How well do first-principles methods describe CeRuSi2 (P21/m)?

### Net moment
| source | value | notes |
|---|---|---|
| r2SCAN meta-GGA | 0 μB/atom | calculated |
| expt. | 0.0525 μB | saturation moment per atom, monoclinic NdRuSi2-type, SQUID magnetometry |